Formula  Space group  Case  Theory  Remark  Result  measured
O3Tc  Pm-3m  -  PBE  doubtful  density of states within about 0.2 eV of the Fermi level 0.258 states/eV per atom  -
wüstite (FeO)  -  +1% equibiaxial strain in (001)  PBEsol  -  density of states within about 0.2 eV of the Fermi level 0.663 states/eV per atom; mean Fermi velocity 3.097 10⁵ m/s; spin polarisation near the Fermi level -93.60 %; largest spin moment on one atom 3.605 μB; energy relative to the unstrained cell 1.645 meV/atom; mean in-plane stress, positive in tension 2.871 GPa  FeO (Fm-3m): ordered moment = 4.03 μB (for Fe, for the composition Fe₀.₉₉O, at 8 K, by neutron diffraction, on a powder)
Be2PtRu  P4/mmm  +1.2% shear, axes [100] and [001]  r²SCAN+rVV10  -  density of states within about 0.2 eV of the Fermi level 0.572 states/eV per atom; mean Fermi velocity 5.164 10⁵ m/s  -
Mn  Im-3m  -  PBEsol  -  density of states within about 0.2 eV of the Fermi level 1.978 states/eV per atom; mean Fermi velocity 2.849 10⁵ m/s; spin polarisation near the Fermi level 40.38 %; elastic constant C11 254.2 GPa; elastic constant C12 237.0 GPa; elastic constant C44 147.2 GPa  -
Pd2Si  P6_3/mmc  at p = 6 GPa  optB86b-vdW  -  density of states within about 0.2 eV of the Fermi level 0.434 states/eV per atom  -
BaCoNiO5Sr  Pmmm  -  PBE  -  density of states within about 0.2 eV of the Fermi level 0.796 states/eV per atom; spin polarisation near the Fermi level -88.34 %; largest spin moment on one atom 2.364 μB  -
Ge2Si4W3  Cm  at p = 4 GPa  PBE  -  density of states within about 0.2 eV of the Fermi level 0.134 states/eV per atom  -
Si2Sn  P6/mmm  -  SCAN  -  density of states within about 0.2 eV of the Fermi level 0.538 states/eV per atom; mean Fermi velocity 11.44 10⁵ m/s  -